{"compound": "triclinic Cd8Zn4SeS7Te4", "space_group": "P1, no. 1", "method": "revPBE+D3(BJ)", "remark": "doubtful: it includes the strain energy of another functional's geometry", "formation energy per atom [eV per atom]": -0.6}
{"compound": "rhombohedral SnSi7GeC7", "space_group": "R3m, no. 160", "method": "MACE-MPA-0 (machine-learned potential)", "formation energy per atom [eV per atom]": 0.2}
{"compound": "monoclinic LiBiCl4", "space_group": "C2/m, no. 12", "system": "atomically thin sheet, layer count 1", "method": "PET-OMAD-S+D3(BJ) (machine-learned potential)", "formation energy per atom [eV per atom]": -1.3}
{"compound": "Cu4Zn2ZrGeS8", "space_group": "Amm2", "method": "DFT (PBEsol)", "formation energy per atom [eV per atom]": -0.6}
{"compound": "LaTeF", "space_group": "P4/nmm", "method": "DFT-LDA", "remark": "doubtful: it includes the strain energy of another functional's geometry", "formation energy per atom [eV per atom]": -2.9}
{"compound": "GeSnC2", "space_group": "R3m", "method": "PET-MAD-S 1.6 (machine-learned potential)", "formation energy per atom [eV per atom]": 0.7}
{"compound": "tetragonal Zr2TaC3", "space_group": "I4/mmm, no. 139", "method": "DFT (PBEsol)", "formation energy per atom [eV per atom]": -0.9}
{"compound": "trigonal TiSTe", "space_group": "P3m1, no. 156", "method": "MACE-MPA-0 (machine-learned potential)", "remark": "doubtful: it includes the strain energy of another functional's geometry", "formation energy per atom [eV per atom]": -1.0}
{"compound": "rhombohedral LuBiAl2O6", "space_group": "R3, no. 146", "method": "DFT (PBE)", "formation energy per atom [eV per atom]": -2.6}
{"compound": "rhombohedral TaAsBr", "space_group": "R3m, no. 160", "method": "DFT-LDA", "remark": "doubtful: it includes the strain energy of another functional's geometry", "formation energy per atom [eV per atom]": -0.5}
{"compound": "orthorhombic Hg3SnS4", "space_group": "Cmmm, no. 65", "method": "DFT (PBE)", "formation energy per atom [eV per atom]": -0.1}
{"compound": "monoclinic ordered Cd0.6Hg0.4S0.2Te0.8", "space_group": "Cm, no. 8", "method": "PET-MAD-S 1.6 (machine-learned potential)", "formation energy per atom [eV per atom]": -0.4}
{"compound": "3R-MoSSe", "method": "PBE+D3(BJ)", "formation energy per atom [eV per atom]": -0.8}
{"compound": "rhombohedral BiSbSe3", "space_group": "R3m, no. 160", "method": "optB86b-vdW", "remark": "doubtful: it includes the strain energy of another functional's geometry", "formation energy per atom [eV per atom]": -0.3}
{"compound": "monoclinic ordered Sn0.5Ge0.5Sb2Te4", "space_group": "Cm, no. 8", "system": "atomically thin sheet, layer count 1", "method": "PET-OMat-S (machine-learned potential)", "remark": "doubtful: it includes the strain energy of another functional's geometry", "formation energy per atom [eV per atom]": -0.1}
{"compound": "GeSb2Se2Te2", "space_group": "R-3m", "method": "SevenNet-l3i5 (machine-learned potential)", "formation energy per atom [eV per atom]": 0.0}
{"compound": "rhombohedral ordered Sn0.5Si0.2Ge0.3", "space_group": "R3m, no. 160", "method": "DFT (PBEsol)", "formation energy per atom [eV per atom]": 0.1}
{"compound": "2H-WSSe", "space_group": "P63mc", "system": "sheet, 1 layer", "method": "PET-OMAD-S+D3(BJ) (machine-learned potential)", "formation energy per atom [eV per atom]": -0.6}
{"compound": "orthorhombic K2AgVS4", "space_group": "Fddd, no. 70", "method": "revPBE", "remark": "doubtful: it includes the strain energy of another functional's geometry", "formation energy per atom [eV per atom]": -0.9}
{"compound": "Bi2S2ICl", "space_group": "Pmn21", "method": "SevenNet-0+D3(BJ) (machine-learned potential)", "formation energy per atom [eV per atom]": -0.7}
{"compound": "monoclinic Al6S7", "space_group": "P21/m, no. 11", "method": "PET-OMat-S (machine-learned potential)", "formation energy per atom [eV per atom]": -0.8}
{"compound": "trigonal In2AlAs3", "space_group": "P3m1, no. 156", "method": "PET-OMat-S (machine-learned potential)", "formation energy per atom [eV per atom]": -0.3}
{"compound": "Ni2GeSi", "space_group": "P21", "method": "RPBE", "remark": "doubtful: it includes the strain energy of another functional's geometry", "formation energy per atom [eV per atom]": -0.1}
{"compound": "rhombohedral vanadium trichloride", "space_group": "R-3, no. 148", "experiment": "formation enthalpy = -580.8 kJ/mol (298 K, standard value quoted from the CRC Handbook)", "method": "SevenNet-0 (machine-learned potential)", "remark": "doubtful: it includes the strain energy of another functional's geometry", "formation energy per atom [eV per atom]": -1.3}
{"compound": "monoclinic ordered Ga0.5Al0.5As0.5Sb0.5", "space_group": "Pm, no. 6", "method": "r2SCAN meta-GGA", "remark": "doubtful: it includes the strain energy of another functional's geometry", "formation energy per atom [eV per atom]": -0.4}
{"compound": "cubic ordered Mg0.5Cd0.5Cr2Se4", "space_group": "F-43m, no. 216", "method": "DFT (PBE)", "remark": "doubtful: it includes the strain energy of another functional's geometry", "formation energy per atom [eV per atom]": -0.6}
{"compound": "rhombohedral ordered InAl0.5Ga0.5O3", "space_group": "R3, no. 146", "method": "DFT (PBE)", "remark": "doubtful: it includes the strain energy of another functional's geometry", "formation energy per atom [eV per atom]": -1.9}
{"compound": "cubic ordered AlSb0.25As0.75", "space_group": "P-43m, no. 215", "method": "PET-OMat-S (machine-learned potential)", "formation energy per atom [eV per atom]": -0.4}
{"compound": "orthorhombic ordered W0.5Mo0.5", "space_group": "Ama2, no. 40", "method": "r2SCAN meta-GGA", "formation energy per atom [eV per atom]": 0.1}
{"compound": "monoclinic ordered Al0.75Ga0.25P0.25As0.5Sb0.25", "space_group": "Cm, no. 8", "method": "PET-OMat-S (machine-learned potential)", "formation energy per atom [eV per atom]": -0.4}
{"compound": "monoclinic ordered Ge0.75Si0.25", "space_group": "Cm, no. 8", "method": "PBEsol+SOC", "remark": "doubtful: it includes the strain energy of another functional's geometry", "formation energy per atom [eV per atom]": 0.0}
{"compound": "alpha-trigermanium tetranitride", "experiment": "Ge3N4 (phase not stated): formation enthalpy = -15.1 kcal/mol, or -0.0935 eV/atom (298 K)", "method": "DFT (PBE)", "remark": "doubtful: it includes the strain energy of another functional's geometry", "formation energy per atom [eV per atom]": 0.0}